Hf₂ZrS₄Se₂ in P3m1, trigonal, -0.5% biaxial strain in the (0001) plane
functional: PBE+D3(BJ)
V/N: 22.3 Å3/atom

4H-stannic sulfide
functional: PBE+D3(BJ)
V/N: 22.6 Å3/atom

Ti₂ZrBa₃O₉ in P4mm, tetragonal, at 5 GPa
functional: rigid-ion Morse (force field)
V/N: 13.2 Å3/atom

AlCuAuPt in Pmmm, orthorhombic, at 9 GPa
functional: DFT (PBEsol)
V/N: 13.6 Å3/atom

A-type lutetium sesquioxide, -0.75% biaxial strain in the (0001) plane
functional: PET-OMat-S (machine-learned potential)
V/N: 12.6 Å3/atom
observed: unstrained Lu2O3 (I213): volume 13.94 Å³/atom (diffraction)

Ga₂Au₂SeTe₃ in Fmm2, orthorhombic
functional: DFT (PBE)
V/N: 43.4 Å3/atom

TaBiCa₂O₆ in P4/mmm, tetragonal
functional: RPBE
V/N: 15.8 Å3/atom

Hg2SnSe2Te in Imm2
functional: PET-MAD-S 1.6 (machine-learned potential)
V/N: 26.7 Å3/atom

GeSi₇ in R3, rhombohedral
functional: PET-OMAD-S (machine-learned potential)
V/N: 18.3 Å3/atom

CuCl in Pm-3m
functional: PET-MAD-S 1.6+D3(BJ) (machine-learned potential)
V/N: 15.6 Å3/atom
observed: CuCl (P63mc): volume 21.25 Å³/atom (diffraction)

L21 Zn₂CuAu
functional: DFT (PBE)
V/N: 14.6 Å3/atom
observed: volume 14.38 Å³/atom (diffraction)

Ca₂Rb₂AsSb in P4mm, tetragonal
functional: DFT (PBEsol)
V/N: 37.0 Å3/atom